Compound	Symmetry	System	Method	Remark	Result	expt.
ZnScSi	P-6m2, No. 187	-	GGA-PBEsol	-	calculated energy band gap 0.00 eV	-
Ti₂CSi	R-3m, No. 166	at 2 GPa	DFT-LDA	-	calculated energy band gap 0.00 eV	-
ordered LaI₁.₅Br₁.₅	P-6, No. 174	-	GGA-PBEsol	-	E_f -1.99 eV/atom	-
AgAsSe₂	R-3m, No. 166	-	PET-OMat-S (machine-learned potential)	-	average volume per atom 21.8 Å³ per atom	volume 22.54 Å³/atom (diffraction)
Au	-	-	GGA-PBEsol	-	DOS within ~0.2 eV of E_F 0.285 states/eV per atom; avg. Fermi velocity v_F 13.37 10⁵ m/s; arithmetic mean of the Voigt and Reuss shear moduli 25.91 GPa; Young's modulus E in the Hill approximation 74.05 GPa; elastic stiffness constant C11 192.7 GPa; elastic stiffness constant C12 163.7 GPa	shear modulus 27 GPa, Young's modulus 79 GPa (fcc, 293 K, annealed), C11 196 GPa (single crystal), C12 157 GPa (fcc, single crystal, 298 K)
NbSe₂	-	atomically thin sheet	r²SCAN+rVV10	-	DOS within ~0.2 eV of E_F 0.917 states/eV per atom	-
RuTiSr₂O₆	P4/mmm, No. 123	at 3 GPa	r²SCAN	-	DOS within ~0.2 eV of E_F 0.132 states/eV per atom; spin polarization near the Fermi level -85.44 %; highest spin magnetic moment among all atomic sites 1.419 μ_B	-
CoNiAl2	P4/mmm	-2.4% biaxial strain in the (110) plane	GGA-PBEsol	-	DOS within ~0.2 eV of E_F 0.572 states/eV per atom; avg. Fermi velocity v_F 4.267 10⁵ m/s; highest spin magnetic moment among all atomic sites 0.000 μ_B; E_strain 4.354 meV per atom; average of the two in-plane principal stresses (tension taken as positive) -2.302 GPa	-
Hf3S5Se	-	sheet	optB88-vdW	doubtful	EA 5.25 eV	-
spinel V₂CuS₄	-	at 3 GPa	vdW-DF-cx	doubtful: the run may have ended in a false, metastable or unconverged electronic or spin state	net magnetic moment μ 0.33 μ_B/atom	-
O	P3221	-	PET-MAD-S 1.6+D3(BJ) (machine-learned potential)	-	average volume per atom 11.3 Å³ per atom	-
matlockite-type BiOI	-	-	GW (G0W0 from PBE)	-	calculated energy band gap 2.46 eV	band gap 1.7 eV (powder, diffuse-reflectance absorption edge)
Al₂Cd₄AgIr	R3m, No. 160	at 15 GPa	GGA-PBEsol	-	DOS within ~0.2 eV of E_F 0.257 states/eV per atom	-
InLiOTe	Pmm2, No. 25	+1.6% biaxial strain in the (001) plane	DFT-LDA	-	distance from O to its farthest first-shell neighbor 2.115 angstrom	-
Hf3Ni4	R-3	-	PET-OMat-S (machine-learned potential)	-	B_0 157 GPa	-
ordered Cd₀.₅Mg₀.₅S₀.₅Se₀.₅	P3m1, No. 156	-	DFT-LDA	-	m_e* 0.15 m₀	-
AlTi₃HfN₃	P-3m1, No. 164	+1% uniaxial strain along [0001]	DFT-LDA	-	average volume per atom 11.5 Å³ per atom	-
antifluorite Be₂C	-	-	GGA-PBEsol	-	arithmetic mean of the Voigt and Reuss shear moduli 237.0 GPa; Young's modulus E in the Hill approximation 513.9 GPa; elastic stiffness constant C11 580.4 GPa; elastic stiffness constant C12 18.71 GPa; elastic stiffness constant C44 211.6 GPa	Young's modulus 314 GPa (cubic)
ordered Mo₀.₅W₀.₅S₂	-	atomically thin sheet, +6% biaxial strain in its plane	HSE	-	ionization potential 5.94 eV	-
MgTiS3	P4mm	-	rev-vdW-DF2	doubtful	hole effective mass (harmonic mean over directions) 0.837 m₀	-
hexagonal WSi2	P6222	+1% biaxial strain in the (11-20) plane	r²SCAN+rVV10	-	E_strain 4.524 meV per atom; average of the two in-plane principal stresses (tension taken as positive) 5.380 GPa	-
B2 WMo	Pm-3m	-	SevenNet-l3i5 (machine-learned potential)	without LO-TO splitting	highest optical phonon frequency at Γ 109 cm-1	-
In₃NiPd	P3m1, No. 156	+0.75% uniaxial strain along [11-20]	MACE-MPA-0 (machine-learned potential)	-	average volume per atom 19.5 Å³ per atom	-
NbHfBa₂O₆	P4/mmm, No. 123	at 8 GPa	GGA-PBEsol	-	DOS within ~0.2 eV of E_F 0.203 states/eV per atom	-